Benchmark for GdCoGa (Pnma)

Volume: calculated: r²SCAN 18.41 Å³/atom | expt.: 18.45 Å³/atom (diffraction)